Calculated properties

* Ga₂Tl₂Se₃Te in P3m1, uniaxially strained by -1.2% along [11-20]: PBE+D3(BJ) unit cell dimension a 4.022 Å, lattice parameter c 16.40 Å, D_calc 6.649 g/cm³, average nearest-neighbor distance 2.640 Å, minimum first-shell distance around Tl 2.709 Å, distance from Tl to its farthest first-shell neighbor 2.867 Å
* Pd₄ZrSrAs₂ in R-3m, under 2 GPa pressure: PBEsol unit cell dimension a 4.497 Å, lattice parameter c 24.95 Å, D_calc 8.600 g/cm³, average nearest-neighbor distance 2.671 Å, mean Sr-site bond distance (CN = 14) 3.249 Å
* FePd (iron palladium) in P6₃/mmc: PBEsol unit cell dimension a 2.673 Å, lattice parameter c 8.560 Å, D_calc 10.17 g/cm³, average nearest-neighbor distance 2.638 Å, minimum first-shell distance around Fe 2.638 Å, distance from Fe to its farthest first-shell neighbor 2.673 Å
* Ge₂CO₂ in I-4m2, -2.4% biaxial strain parallel to (001): PBE+D3(BJ) unit cell dimension a 3.056 Å, lattice parameter c 12.84 Å, D_calc 5.242 g/cm³, average nearest-neighbor distance 1.832 Å, minimum first-shell distance around O 1.809 Å, distance from O to its farthest first-shell neighbor 1.809 Å
* Fe₄DyC₄ in P4₂/n: PBE unit cell dimension a 6.969 Å, lattice parameter c 3.585 Å
* ScAlO₃ (scandium aluminate) in C2/m: PBE unit cell dimension a 11.04 Å, b-axis length 3.023 Å, lattice parameter c 6.636 Å, D_calc 3.733 g/cm³, average nearest-neighbor distance 1.928 Å, lattice parameter β (conventional cell) 105.4 degrees [experiment: ScAlO3 (perovskite, Pnma): density = 4.28 g/cm³]
* MoW₃S₂Te₆ in Pm: PBE+D3(BJ) unit cell dimension a 6.249 Å, b-axis length 3.363 Å, lattice parameter c 13.15 Å, D_calc 8.878 g/cm³, average nearest-neighbor distance 2.587 Å, lattice parameter β (conventional cell) 92.22 degrees
* CsCl-type cesium bromide: r²SCAN unit cell dimension a 4.325 Å, D_calc 4.367 g/cm³, average nearest-neighbor distance 3.746 Å, minimum first-shell distance around Br 3.746 Å, distance from Br to its farthest first-shell neighbor 3.746 Å [experiment: a = 4.29 Å (CsCl type (B2), 298 K), density = 4.44 g/cm³ (cubic)]
* H2PbFe2As2O10 in C2/m: PBE unit cell dimension a 9.344 Å, b-axis length 6.256 Å, lattice parameter c 7.728 Å, D_calc 5.115 g/cm³, average nearest-neighbor distance 1.633 Å, lattice parameter β (conventional cell) 115.0 degrees [experiment: a = 9.066, b = 6.286, c = 7.564 Å (X-ray structure refinement, on the paper's own axes); H2PbFe2As2O10 (carminite, Cccm): density = 5.22 g/cm³ (natural mineral, Western Australia)]
* CuLiB₂C₂ in Imm2, uniaxially strained by -0.8% along [001]: PBEsol unit cell dimension a 2.768 Å, b-axis length 14.83 Å, lattice parameter c 4.695 Å, D_calc 4.001 g/cm³, average nearest-neighbor distance 1.749 Å, minimum first-shell distance around B 1.567 Å
* VTiTa₂C₄ in P2/m, +2% biaxial strain parallel to (010): PBEsol unit cell dimension a 5.396 Å, b-axis length 3.044 Å, lattice parameter c 5.439 Å, D_calc 10.04 g/cm³, average nearest-neighbor distance 2.168 Å, minimum first-shell distance around Ta 2.197 Å
* PtK₂C₂ in P-3m1: PBEsol unit cell dimension a 5.110 Å, lattice parameter c 5.183 Å, D_calc 4.213 g/cm³, average nearest-neighbor distance 2.100 Å [experiment: a = 5.094, c = 5.227 Å (4 K, neutron powder diffraction)]